First-principles data

Within r2SCAN+rVV10, TlInSe<sub>2</sub> (101) [I4/mcm] (film thickness 7.6 Å) is found to have a calculated minimum direct energy gap of 1.765 eV. In the lab, bulk TlInSe2 (TlSe type, I4/mcm) shows a smallest direct gap of 1.36 eV (single crystal, forbidden direct transition fit, optical absorption). A two-dimensional (2D) nanosheet of MoSSe [Pnma] (2-layer) was studied in r2SCAN+D3(BJ), where its energy of cleavage equals 0.45 J m⁻². Within PBEsol+D3(BJ), LaI<sub>2</sub> [I4/mmm] is found to have a density of states within about 0.2 eV of the Fermi energy of 0.396 states/eV per atom and a mean Fermi speed of 4.429 10⁵ m/s. Within DFT (LDA), the (0001) surface of hcp Au [P63/mmc] (4.8 Å film) is found to have a calculated bandgap energy of 0.00 eV. Experimentally, bulk Au (Fm-3m) has a band gap of 0 eV (a metal, no gap). A sheet of Bi2Te3 was studied in DFT-PBE, where its EA equals 4.50 eV. Within DFT (LDA), In2GaAlAs4 [Pmm2] is found to have a calculated E<sub>gap</sub> (HOMO-LUMO) of 0.000 eV. Within DFT (LDA), Ge<sub>In</sub> (site 5 of 6) in In<sub>6</sub>Al<sub>2</sub>N<sub>7</sub>As [Cm] (substituted fraction x = 1/12) (remark: doubtful: it includes the strain energy of another functional's geometry) is found to have a ΔE<sub>sub</sub> of 0.31 eV. O<sub>i</sub><sup>0</sup> in ordered Zr<sub>0.25</sub>Ti<sub>0.75</sub>O<sub>2</sub> [Pm] (24-atom supercell, referenced to the pure elements) was studied in DFT-PBE (remark: doubtful: it includes the strain energy of another functional's geometry), where its formation energy equals 0.96 eV. Within SevenNet-0 (machine-learned potential), FeNiB [Ima2] is found to have a lowest optical phonon frequency at Γ (imaginary shown as negative) of -259.0 cm^-1. Within RPBE, scheelite-type HfSiO<sub>4</sub> (001) (film thickness 5.3 Å) is found to have an EA of 2.69 eV. Ni<sub>3</sub>Cu<sub>2</sub>Al<sub>5</sub> (110) [P4/mmm] (film thickness 6.2 Å) was studied in DFT-PBE, where its work function Φ equals 4.70 eV. thortveitite-type Cu<sub>2</sub>P<sub>2</sub>O<sub>7</sub> (110) (film thickness 10.4 Å) was studied in DFT (r2SCAN), where its ionization potential equals 6.94 eV.